At the revPBE level, Re2Al (space group I4/mmm) shows a volume of 14.6 Å³ per atom. According to DFT-PBE, rhenium chloride (ReCl3) (space group R-3m) (remark: it relaxed far from the starting structure) has a volume of 31.8 Å³ per atom. When it is measured, the volume is 26.13 Å³/atom (diffraction). At the DFT-r2SCAN level, rock-salt LaS (space group Fm-3m) shows a volume of 25.5 Å³ per atom. As measured, it has a volume of 25.08 Å³/atom (diffraction). At the vdW-DF-cx level, PbCl2-type ThS2 (space group Pnma) shows a volume of 21.9 Å³ per atom. As measured, ThS2 (Pnma) has a volume of 22.25 Å³/atom (diffraction). At the revTPSS level, Zr2InC MAX phase (space group P63/mmc) shows a volume of 18.1 Å³ per atom. According to rVV10, scandium germanide (Sc5Ge3) (space group P63/mcm) has a volume of 20.4 Å³ per atom. According to r2SCAN+D3, lead bismuth vanadium oxide (Pb3BiV3O12) (space group Cc) has a volume of 16.2 Å³ per atom. At the DFT-PBE level, CsSc(SeO3)2 (space group Pnma) shows a volume of 18.5 Å³ per atom. Experiment gives it a volume of 17.12 Å³/atom (298 K, diffraction). At the DFT-HSE06 level, bixbyite Lu2O3 shows a volume of 14.0 Å³ per atom. In experiments on it, the volume is 14.04 Å³/atom (diffraction). At the DFT-PBEsol level, InSb2S4Cl (space group C2/m) shows a volume of 23.8 Å³ per atom. Experiment gives it a volume of 24.32 Å³/atom (293 K, diffraction). According to vdW-DF2, K2CuNbS4 (space group Fddd) has a volume of 27.9 Å³ per atom. Experiment gives it a volume of 26.50 Å³/atom (diffraction). At the LAK level, C15 ZrCr2 (space group Fd-3m) shows a volume of 18.2 Å³ per atom. Experimentally, it has a volume of 15.65 Å³/atom (diffraction). At the DFT-PBE level, Rb3Ta2AsS11 (space group Cc) shows a volume of 28.7 Å³ per atom. Experiment gives it a volume of 25.67 Å³/atom (100 K, diffraction). According to rVV10, CsNO3 (space group P31) has a volume of 17.2 Å³ per atom. When it is measured, the volume is 18.00 Å³/atom (diffraction). At the RPBE level, TmZn intermetallic (space group Pm-3m) shows a volume of 22.7 Å³ per atom. In experiments on it, the volume is 21.70 Å³/atom (diffraction). At the DFT-HSE06 level, Pb7O4(BO3)Br3 (space group C2/c) shows a volume of 22.4 Å³ per atom. Measurements on it find a volume of 21.17 Å³/atom (293 K, diffraction). According to DFT-r2SCAN, RuGa2 intermetallic (space group Fddd) has a volume of 14.0 Å³ per atom. According to revPBE+D3, β-pyrochlore RbOs2O6 has a volume of 14.7 Å³ per atom. In the lab, it shows a volume of 14.37 Å³/atom (300 K, diffraction). According to RPBE, α-BiB3O6 (space group C2) (remark: it relaxed far from the starting structure) has a volume of 13.2 Å³ per atom. As measured, it has a volume of 11.13 Å³/atom (diffraction). At the HSE06+D3 level, ferruccite (NaBF4) (space group Cmcm) shows a volume of 11.7 Å³ per atom. Experiment gives it a volume of 12.11 Å³/atom (diffraction). According to DFT-HSE06, Sn2P2Se6 (space group P21/c) has a volume of 27.1 Å³ per atom. In experiments on it, the volume is 25.23 Å³/atom (diffraction). At the DFT-r2SCAN level, spinel ZnCr2S4 (space group Fd-3m) shows a volume of 17.9 Å³ per atom. When it is measured, the volume is 17.72 Å³/atom (diffraction). According to vdW-DF-cx, 1T-VSe2 has a volume of 19.2 Å³ per atom. At the revPBE level, Sm2Mn3Sb4S12 (space group C2/m) shows a volume of 23.1 Å³ per atom. Experimentally, it has a volume of 22.05 Å³/atom (293 K, diffraction). At the B3LYP level, alpha-BiNbO4 shows a volume of 14.6 Å³ per atom. In the lab, it shows a volume of 13.83 Å³/atom (diffraction). According to r2SCAN+D3, lawsonite (CaAl2Si2O7(OH)2·H2O) (space group Cmcm) has a volume of 8.8 Å³ per atom. Experiment gives it a volume of 8.88 Å³/atom (295 K, diffraction). According to DFT (LDA), indium iodide (InI) (space group Cmcm) has a volume of 33.0 Å³ per atom. When InI (Cmcm) is measured, the volume is 37.20 Å³/atom (diffraction). At the optB86b-vdW level, 9R-BaRuO3 shows a volume of 13.7 Å³ per atom. Measurements on it find a volume of 13.78 Å³/atom (diffraction). According to revTPSS, YNiAl intermetallic (space group P-62m) has a volume of 17.8 Å³ per atom. At the optB88-vdW level, uranium boride (UB2) (space group P6/mmm) shows a volume of 11.2 Å³ per atom. Measurements on it find a volume of 11.28 Å³/atom (diffraction). At the r2SCANh level, cesium mercury chloride (Cs2HgCl4) (space group Pnma) shows a volume of 36.7 Å³ per atom. Experimentally, it has a volume of 35.14 Å³/atom (diffraction). According to vdW-DF-cx, klockmannite CuSe (space group P63/mmc) has a volume of 19.8 Å³ per atom. In the lab, it shows a volume of 19.31 Å³/atom (diffraction).